Computed values

DFT-r2SCAN predicts that Zn7P (space group No. 225) (using the Cu7P cell parameters) has an electronic DOS in a window of about ±0.2 eV centered on the Fermi energy of 0.252 states/eV per atom.

DFT (LDA) predicts that Zr2AlN (space group No. 166) has an electronic DOS in a window of about ±0.2 eV centered on the Fermi energy of 0.366 states/eV per atom and a mean carrier speed at the Fermi energy of 4.526 10⁵ m/s.

DFT-r2SCAN predicts that BaNiSn2 (space group No. 166) has an electronic DOS in a window of about ±0.2 eV centered on the Fermi energy of 0.416 states/eV per atom, a mean carrier speed at the Fermi energy of 5.867 10⁵ m/s, a direction-averaged Drude plasma frequency of 3.989 eV, an unscreened plasma energy in the basal plane of 4.479 eV, a Drude ħω_p (c-axis component) of 2.761 eV and a ⟨ρλ⟩ (orientational average) of 20.36 10⁻¹⁶ Ω m².

TM predicts that CoPd5 (space group No. 189) has an electronic DOS in a window of about ±0.2 eV centered on the Fermi energy of 1.204 states/eV per atom, a spin polarisation in the vicinity of the Fermi level of -66.40 % and a maximum local spin moment of 2.262 Bohr magnetons.

OFR2 gives Mo an electronic DOS in a window of about ±0.2 eV centered on the Fermi energy of 0.605 states/eV per atom, a mean carrier speed at the Fermi energy of 8.039 10⁵ m/s, a direction-averaged Drude plasma frequency of 8.700 eV and a ⟨ρλ⟩ (orientational average) of 6.002 10⁻¹⁶ Ω m². In the lab, it shows a plasma energy of 7.5 eV. In the lab, Mo (Im-3m) shows a product of resistivity and mean free path of 6.2 10⁻¹⁶ Ω m² (film, 295 K, by Fuchs' model, Fuchs-Sondheimer fit of resistivity against thickness).

DFT-HSE06 predicts that WRuAl2 (space group No. 40) (using the WRuIr2 cell parameters) (remark: doubtful) has an electronic DOS in a window of about ±0.2 eV centered on the Fermi energy of 0.370 states/eV per atom.

DFT (LDA) gives Si3GeSn2 (space group No. 156) (ε_biax = -1.5% in the (0001) plane) an electronic DOS in a window of about ±0.2 eV centered on the Fermi energy of 0.017 states/eV per atom.

vdW-DF2 gives Co2AlGe2 (space group P-3m1) (+2% biaxial strain in the (0001) plane, other dimensions held) an electronic DOS in a window of about ±0.2 eV centered on the Fermi energy of 0.419 states/eV per atom, a strain energy of 6.938 meV atom⁻¹ and a ⟨σ∥⟩ (tension positive) of 3.621 GPa.

PBEsol+SOC gives SrVO2 (space group R-3m) (remark: not the ground state) an electronic DOS in a window of about ±0.2 eV centered on the Fermi energy of 0.818 states/eV per atom, a maximum local spin moment of 2.394 Bohr magnetons and a maximum absolute m_orb over all atomic sites of 0.050 Bohr magnetons.

DFT-r2SCAN gives Co2GaGe (space group No. 225) (+4.5% biaxial (001) strain at constant perpendicular cell length) an electronic DOS in a window of about ±0.2 eV centered on the Fermi energy of 0.362 states/eV per atom, a mean carrier speed at the Fermi energy of 5.678 10⁵ m/s, a spin polarisation in the vicinity of the Fermi level of -0.67 %, a maximum local spin moment of 0.902 Bohr magnetons, a strain energy of 54.05 meV atom⁻¹ and a ⟨σ∥⟩ (tension positive) of 14.43 GPa.

DFT-r2SCAN gives YCu2Al3 (space group No. 191) an electronic DOS in a window of about ±0.2 eV centered on the Fermi energy of 0.234 states/eV per atom, a direction-averaged Drude plasma frequency of 4.494 eV, an unscreened plasma energy in the basal plane of 4.640 eV, a Drude ħω_p (c-axis component) of 4.185 eV, a ⟨ρλ⟩ (orientational average) of 18.25 10⁻¹⁶ Ω m² and an in-plane ρλ product of 16.63 10⁻¹⁶ Ω m².

DFT-r2SCAN gives ZrHfMo (space group No. 156) an electronic DOS in a window of about ±0.2 eV centered on the Fermi energy of 0.939 states/eV per atom, a direction-averaged Drude plasma frequency of 4.657 eV, an unscreened plasma energy in the basal plane of 3.358 eV, a Drude ħω_p (c-axis component) of 6.521 eV, a ⟨ρλ⟩ (orientational average) of 10.59 10⁻¹⁶ Ω m² and an in-plane ρλ product of 18.32 10⁻¹⁶ Ω m².

PBEsol+D3 gives PbP (space group P-3m1) an electronic DOS in a window of about ±0.2 eV centered on the Fermi energy of 0.562 states/eV per atom and a mean carrier speed at the Fermi energy of 7.472 10⁵ m/s.

DFT-PBEsol predicts that ScGa2AlSb4 (space group C2/m) has an electronic DOS in a window of about ±0.2 eV centered on the Fermi energy of 0.492 states/eV per atom.

LAK predicts that CrSn4 (space group No. 229) (using the CrAl4 cell parameters) has an electronic DOS in a window of about ±0.2 eV centered on the Fermi energy of 0.337 states/eV per atom, a spin polarisation in the vicinity of the Fermi level of 18.57 % and a maximum local spin moment of 2.124 Bohr magnetons.

DFT-HSE06 predicts that ordered Sr0.5Ca0.5AuAl (space group No. 164) (using the SrCaAu2Ga2 cell parameters) has an electronic DOS in a window of about ±0.2 eV centered on the Fermi energy of 0.488 states/eV per atom.

PBEsol+SOC predicts that MnGaGe (space group No. 129) (+2.25% shear, axes [110] and [001]) has an electronic DOS in a window of about ±0.2 eV centered on the Fermi energy of 0.486 states/eV per atom, a maximum local spin moment of 2.333 Bohr magnetons and a maximum absolute m_orb over all atomic sites of 0.020 Bohr magnetons. In experiments on unstrained MnGaGe (Cu2Sb type, P4/nmm), the ordered moment is 1.66 μB (for Mn, M(I) site).

DFT-HSE06 gives NbMo2 (space group No. 227) an electronic DOS in a window of about ±0.2 eV centered on the Fermi energy of 0.766 states/eV per atom.

PBEsol+SOC predicts that ordered ScTe0.5Se1.5 (space group No. 115) (using the Y2TeSe3 cell parameters) has an electronic DOS in a window of about ±0.2 eV centered on the Fermi energy of 0.253 states/eV per atom.

DFT (LDA) gives V3Al (space group P4/mmm) (-0.8% biaxial strain in the (100) plane) an electronic DOS in a window of about ±0.2 eV centered on the Fermi energy of 0.773 states/eV per atom and a mean carrier speed at the Fermi energy of 2.676 10⁵ m/s.

DFT-PBEsol predicts that ScPt2Zn2Ga2 (space group No. 166) has an electronic DOS in a window of about ±0.2 eV centered on the Fermi energy of 0.369 states/eV per atom, a VRH shear modulus G of 39.63 GPa, a Young's modulus (Voigt–Reuss–Hill average) of 108.4 GPa, an elastic modulus C11 of 238.4 GPa, an elastic modulus C12 of 137.8 GPa and an elastic modulus C13 of 71.12 GPa.

DFT-r2SCAN predicts that ZrW3Ge2 (space group No. 107) has an electronic DOS in a window of about ±0.2 eV centered on the Fermi energy of 0.362 states/eV per atom, a direction-averaged Drude plasma frequency of 2.284 eV, an unscreened plasma energy in the basal plane of 2.530 eV, a Drude ħω_p (c-axis component) of 1.690 eV, a ⟨ρλ⟩ (orientational average) of 42.20 10⁻¹⁶ Ω m² and an in-plane ρλ product of 35.57 10⁻¹⁶ Ω m².

HISS gives NbTaAl6 (space group C2/m) an electronic DOS in a window of about ±0.2 eV centered on the Fermi energy of 0.086 states/eV per atom.

DFT-r2SCAN gives InSi5 (space group No. 123) an electronic DOS in a window of about ±0.2 eV centered on the Fermi energy of 0.404 states/eV per atom, a direction-averaged Drude plasma frequency of 11.47 eV, an unscreened plasma energy in the basal plane of 12.01 eV, a Drude ħω_p (c-axis component) of 10.30 eV, a ⟨ρλ⟩ (orientational average) of 5.635 10⁻¹⁶ Ω m² and an in-plane ρλ product of 5.177 10⁻¹⁶ Ω m².

MS1 gives Ta3NbRh4 (space group I4/mmm) an electronic DOS in a window of about ±0.2 eV centered on the Fermi energy of 0.751 states/eV per atom.

DFT-PBEsol gives TiAuZn2 (space group No. 123) an electronic DOS in a window of about ±0.2 eV centered on the Fermi energy of 0.924 states/eV per atom, a mean carrier speed at the Fermi energy of 3.653 10⁵ m/s, a VRH shear modulus G of 41.16 GPa, a Young's modulus (Voigt–Reuss–Hill average) of 111.8 GPa, an elastic modulus C11 of 158.8 GPa and an elastic modulus C12 of 132.0 GPa.

vdW-DF-cx predicts that L21 TiCo2Al (uniaxial [110] strain of -1%) has an electronic DOS in a window of about ±0.2 eV centered on the Fermi energy of 0.560 states/eV per atom, a mean carrier speed at the Fermi energy of 2.853 10⁵ m/s, a spin polarisation in the vicinity of the Fermi level of 42.36 % and a maximum local spin moment of 0.505 Bohr magnetons. In the lab, unstrained TiCo2Al (Fm-3m) shows an ordered moment of 0.35 μB (for Co).

BLYP predicts that Ba2CoAgC (space group P4/mmm) has an electronic DOS in a window of about ±0.2 eV centered on the Fermi energy of 0.627 states/eV per atom.

DFT-PBEsol gives DyFe2O6 (space group No. 162) (remark: doubtful) an electronic DOS in a window of about ±0.2 eV centered on the Fermi energy of 1.090 states/eV per atom and a spin polarisation in the vicinity of the Fermi level of -17.72 %.

DFT-PBEsol predicts that V3B4 (space group No. 71) has an electronic DOS in a window of about ±0.2 eV centered on the Fermi energy of 0.402 states/eV per atom.

DFT-PBEsol predicts that TiCuZn (space group No. 99) has an electronic DOS in a window of about ±0.2 eV centered on the Fermi energy of 0.903 states/eV per atom, a VRH shear modulus G of 37.13 GPa, a Young's modulus (Voigt–Reuss–Hill average) of 101.5 GPa, an elastic modulus C11 of 136.9 GPa, an elastic modulus C12 of 121.2 GPa and an elastic modulus C13 of 119.4 GPa.

TM gives Ba3InO (space group No. 221) (ε_biax = +3% in the (001) plane) an electronic DOS in a window of about ±0.2 eV centered on the Fermi energy of 0.932 states/eV per atom, a strain energy of 8.079 meV atom⁻¹ and a ⟨σ∥⟩ (tension positive) of 1.311 GPa.